VRe in Pm-3m; r²SCAN; λ: 0.334; electronic mean free path at T = 300 K: 12.27 nm
InAl2P3 in Imm2; PBEsol; harmonic mean of the directional hole effective masses: 0.320 m_0; Voigt–Reuss–Hill shear modulus: 40.81 GPa; modulus of elasticity (Hill average): 104.6 GPa; Poisson's ratio (Hill): 0.282; empirically estimated Vickers hardness: 6.163 GPa
Ni2CuIn in Pmmm; LDA; density of states within about 0.2 eV of the Fermi energy: 0.434 states/eV per atom; average Fermi velocity: 5.056 10⁵ m/s; energy per atom referenced to the I4/mmm structure: 52.13 meV/atom
Rb2CaCdF6 in Fm-3m; SevenNet-l3i5+D3(BJ) (machine-learned potential) (remark: without LO-TO splitting); highest optical phonon frequency at Γ: 485 cm^-1
ZrTa2Rh9 in P-3m1; PET-OMat-S (machine-learned potential); Voigt–Reuss–Hill shear modulus: 138.0 GPa; modulus of elasticity (Hill average): 348.0 GPa; frequency of the highest optical mode at Γ in the computed cell: 237.5 cm^-1; mixing energy relative to TaRh3 and ZrRh3 in the Pm-3m structure: -5.070 meV/atom; Poisson's ratio (Hill): 0.261; speed of sound (longitudinal, polycrystalline): 5.783 km s⁻¹
YHfB4 in P6/mmm; LDA (VWN); density of states within about 0.2 eV of the Fermi energy: 0.229 states/eV per atom
YAuSn in P6_3mc; SCAN+rVV10; V/N: 22.8 Å3/atom [observed: volume 22.87 Å³/atom (diffraction)]
Ba2SeTe in R-3m; r²SCAN; min. optical phonon freq. at Γ (imag. as negative): 70.39 cm^-1; ⟨ε∞⟩: 5.079; Tr(κL)/3 at 300 K: 4.813 W/m-K; phonon thermal conductivity κph in the plane normal to c at 300 K: 4.613 W/m-K; c-axis lattice thermal conductivity at 300 K: 5.215 W/m-K; mean phonon thermal conductivity κph at 300 K, excluding phonon-isotope scattering: 4.912 W/m-K